Compound  Space group  Case  observed  Theory  Remark  Result
Hf₂Mo₂CN₃  P4/mmm  -  -  DFT (PBEsol)  -  formation energy per atom -1.0 eV/atom
W₂N (ditungsten nitride)  P6₃/mmc  -0.8% biaxial strain in the (0001) plane  -  DFT (r2SCAN)  -  ε_zz (z normal to the (0001) plane) 0.478 %
SrLaCu₂As₂  P3̄m1  -  -  DFT (LDA)  -  density of states within about 0.2 eV of the Fermi energy 0.355 states/eV per atom
ordered Na₁.₇₅Li₀.₂₅O  Imm2  -  -  hybrid DFT (HSE06)  -  highest Γ-point phonon frequency of the simulation cell 432.0 cm^-1; mixing enthalpy with respect to P42/mnm Li₂O and P42/mnm Na₂O 26.34 meV/atom
MnFeAl2  Fm-3m  -  -  PET-OMat-S (machine-learned potential)  -  modulus of rigidity (Hill average) 47.15 GPa; Hill-averaged Young's modulus 128.2 GPa; second-order elastic constant C11 163.2 GPa; second-order elastic constant C12 146.8 GPa; second-order elastic constant C44 120.8 GPa; isotropic Poisson ratio (VRH) 0.360
CuBS₂  I4̄2d  +1.5% uniaxial strain along [001]  -  PET-MAD-S 1.6+D3(BJ) (machine-learned potential)  -  average lattice thermal conductivity at room temperature 11.69 W m⁻¹ K⁻¹; κ_L perpendicular to c at room temperature 10.99 W m⁻¹ K⁻¹; lattice contribution to the c-axis thermal conductivity at room temperature 13.08 W m⁻¹ K⁻¹; directionally averaged lattice thermal conductivity at room temperature without isotope scattering 11.86 W m⁻¹ K⁻¹
AlCu  Cmmm  -  AlCu (C2/m): volume 14.03 Å³/atom (diffraction)  BEEF-vdW  -  mean atomic volume 16 A^3/atom
Ti₅Ta  P1̄  -  -  DFT (r2SCAN)  without LO-TO splitting  highest optical phonon frequency at Γ 227 cm^-1
La4NiGa3  Pmm2  -  -  DFT (PBEsol)  -  lowest zone-centre optic mode frequency (negative when imaginary) -28.71 cm^-1
ordered GeAs₀.₂₅P₀.₇₅  I4mm  -  -  r²SCAN+SOC  -  mean atomic volume 18 A^3/atom
BeZn₃Se₂Te₂  Pmm2  at 1.5 GPa  -  hybrid DFT (HSE06)  -  calculated minimum direct band gap 2.437 eV
NbSe (niobium monoselenide)  P6₃/mmc  -  -  HISS  -  mean atomic volume 17 A^3/atom
HP3-silicon disulfide  -  -  -  DFT (r2SCAN)  -  second-order elastic constant C33 55.86 GPa; second-order elastic constant C44 36.89 GPa; isotropic Poisson ratio (VRH) 0.207; polycrystalline P-wave velocity 5.115 km s⁻¹; shear sound speed (polycrystalline) 3.109 km s⁻¹; Debye temperature from elastic constants 363.5 K
TiIr₂Al  I4/mmm  -  -  DFT (r2SCAN)  -  density of states within about 0.2 eV of the Fermi energy 0.226 states/eV per atom; mean magnitude of the group velocity on the Fermi surface 7.418 10⁵ m/s; isotropically averaged Drude plasma energy 4.874 eV; intraband plasma frequency ω_p (E ∥ ab) 1.290 eV; Drude ħω_p (c-axis component) 8.243 eV; product of resistivity and electron mean free path, averaged over directions 15.97 10⁻¹⁶ Ω m²
Mn₂RhB₂  Cmmm  +1.5% shear strain between [010] and [001]  -  DFT (PBEsol)  -  density of states within about 0.2 eV of the Fermi energy 0.786 states/eV per atom; spin polarization near the Fermi level 23.17 %; largest on-site spin moment 1.720 μB; E_strained − E_unstrained 1.041 meV/atom; τ_shear 2.397 GPa
ZrCuAl2  P4/mmm  -  -  DFT (PBEsol)  -  bulk resistivity at room temperature 15 micro-ohm cm